Calculated properties

Ca5 Sn10 Sr1 in Amm2, #38 | DFT-PBEsol | density of states within about 0.4 eV of the Fermi level: 0.399 states/eV per atom | shear modulus (Hill average): 20.39 GPa | Young's modulus (Hill average): 52.20 GPa | highest zone-centre vibration of the computed cell: 186.4 cm⁻¹ | energy of mixing from Sr3Sn5 and Ca3Sn5 in the Cmcm structure: 10.38 meV/atom | Poisson's ratio (Hill average): 0.280
Cu1 Rb2 S4 V1(0 1 0) slab in Fddd, #70, 16.6 Å film | HSE12s | ionization energy: 5.03 eV
Al1 Ge2 In1 Sr1(11-20) slab in P3m1, #156, 4.4 Å film | DFT-r2SCAN | ionization energy: 4.17 eV
Ti6SnSb2 in P-62m, (10-10) surface, 12.4 Å film | r2SCAN+SOC (remark: doubtful: it includes the strain energy of another functional's geometry) | surface energy: 1.63 J/m2
Ge5 Si3 in Cm, #8 | GFN1-xTB (tight binding) | volume: 23.4 Å³/atom
Bi6TeO12 in R-3 | DFT-r2SCAN | calculated widest gap near the Fermi level: 2.912 eV | calculated gap between filled and empty levels: 2.912 eV
inverse Heusler Mn2CoGa in F-43m | PBEsol+SOC (remark: doubtful) | net moment: 0.51 μB/atom; vs expt.: saturation moment per atom 0.5125 μB (polycrystal, 5 K, SQUID VSM magnetisation)
Al3AsSb2 in P63mc, neutral Al-on-As antisite, 48-atom cell | DD-RSH-CAM (remark: doubtful) | net spin moment of the cell: 2 μB